Simulation summary

crystal & space group & system & theory & result & experiment \\
\hline
NaPt2AlO6 & Cmcm & - & r2SCAN+rVV10 & cell volume per atom 12.8 Å^3/atom & - \\
Hg$_{7}$O$_{6}$Cl$_{2}$ & P$\bar{1}$ & - & r²SCAN & magnetization M 0.00 μB per atom & - \\
BaCrSi$_{2}$O$_{6}$ & I4/mmm & - & r2SCAN+rVV10 & maximum on-site magnetic moment 2.74 Bohr magnetons; magnetic polarization J 0.00 T; FM stabilisation energy against the most favourable competing order -261 meV per magnetic atom & - \\
low-temperature orthorhombic La$_{2}$NiO$_{4}$ & - & double counting: following, kelvin: 600 & PBEsol+DMFT at 600 K, paramagnetic & charge gap of the paramagnetic DMFT solution 1.9 eV; largest PM-state long-lived site magnetic moment along one axis calculated with DMFT 1.8 Bohr magnetons; largest instantaneous local magnetic moment along one axis from DMFT 1.89 Bohr magnetons & La2NiO4 (Cmce): band gap = 4.0 eV (charge-transfer gap from optical and X-ray absorption spectra) \\